How well do first-principles methods describe BaPt2Cd4 (P42/mnm)?

Lattice constant a
- calculated, r²SCAN: 8.438 Å
- experiment: 8.372 Å (293 K, diffraction)

Volume
- calculated, GGA-PBE: 23.38 Å³/atom
- calculated, r²SCAN: 22.68 Å³/atom
- experiment: 22.34 Å³/atom (293 K, diffraction)

Lattice constant c
- calculated, r²SCAN: 4.451 Å
- experiment: 4.462 Å (293 K, diffraction)